DFT results

- rock-salt manganese mononitride(211) (Fm-3m): DFT (r2SCAN) γ_surf 1.96 J m-2
- KHf3N4 (R-3m): DFT (r2SCAN) shear modulus G 104 GPa, Young's modulus 257 GPa
- Hf2Ru5Ga2(0001) (P-3m1): DFT (r2SCAN) workfunction 4.77 eV
- W (Im-3m): DFT (r2SCAN) ρ_calc 19.19 g cm⁻³, energy relative to the most stable decomposition products -1 meV atom⁻¹, cohesive energy (E_coh) 7.97 eV per atom, electronic DOS g(EF) 0.38 per eV per atom; vs lab value: density = 19.3 g/cm³ (bulk), cohesive energy = 8.66 eV per atom (at 0 K)
- HfGeSe3 (R-3): r²SCAN+D4 formation energy from the elements -0.90 eV per atom
- SnV2Br6 (P312): hybrid DFT (HSE06) computed electronic band gap 3.06 eV
- MoBSb (C2/m): DFT (r2SCAN) V/N 17.3 Å³ per atom
- Mn2Fe2BAs2 (I4/m): DFT (r2SCAN) energy of the lowest non-ferromagnetic order relative to the ferromagnetic state 86 meV per magnetic atom
- alpha-molybdenum monoboride: DFT (r2SCAN) V/N 10.3 Å³ per atom; vs lab value: volume = 10.23 Å³/atom (diffraction)
- Ti3Sn8TaO16 (C222): r²SCAN+U V/N 15.8 Å³ per atom
- ThNi2Ir3 (P6/mmm), (30-31) surface, no spin: DFT (r2SCAN) γ_surf 2.36 J m-2
- SrLaAlGeO6 (R3): SCAN ρ_calc 6.42 g cm⁻³